- InNiF6 [R-3], -1.5% uniaxial strain along [0001]: DFT (PBEsol) (remark: doubtful) V/N 12.6 Å³/atom
- Cu2VTe4 [P-42m, No. 111]: rev-vdW-DF2 V/N 28.7 Å³/atom
- Ti3Mo [Amm2]: PET-OMat-S (machine-learned potential) V/N 16.7 Å³/atom
- Sc3Bi2Te [C2/m, No. 12]: DFT (PBEsol) (remark: doubtful: it relaxed to a cell whose proportions differ from the given one's by over 8%) V/N 25.6 Å³/atom
- Ba3CaBiTe2Br [Immm]: DFT (PBEsol) V/N 39.1 Å³/atom
- ordered NaIn0.5Ga0.5Se2 [I-4, No. 82], at 1.5 GPa: PBE0-1/3 V/N 26.9 Å³/atom
- ZnTiIrGa [F-43m, No. 216]: WC V/N 14.3 Å³/atom
- La2O3 [R-3, No. 148]: DFT (r2SCAN) V/N 18.9 Å³/atom; vs measured: La2O3 (Ia-3): volume 18.62 Å³/atom (diffraction)
- Heusler ScPd2Sn, ε_[001] = +2%, uniaxial: SCAN+rVV10 V/N 17.2 Å³/atom; vs measured: unstrained ScPd2Sn (Fm-3m): volume 17.19 Å³/atom (diffraction)
- TaNbNi4Al6 [I4/mmm]: hybrid DFT (HSE06) V/N 13.3 Å³/atom
- V6PtIn [Pm-3]: r2SCAN+D3(BJ) V/N 14.1 Å³/atom
- Ti10CdIn [C2/m, No. 12], ε_[100] = -3%, uniaxial: hybrid DFT (HSE06) V/N 17.6 Å³/atom
- zinc blende AlAs [F-43m, No. 216]: AFQMC V/N 22.9 Å³/atom; vs measured: volume 22.67 Å³/atom (diffraction)
- ordered MgPbS1.5Se0.5 [R3m, No. 160]: r2SCAN+rVV10 V/N 28.5 Å³/atom
- Zn4SSeTe2 [Cm], +1.5% uniaxial strain along [010]: DFT (PBEsol) V/N 24.4 Å³/atom
- Mo2IrRh [I4/mmm, No. 139]: DFT (LDA) V/N 14.2 Å³/atom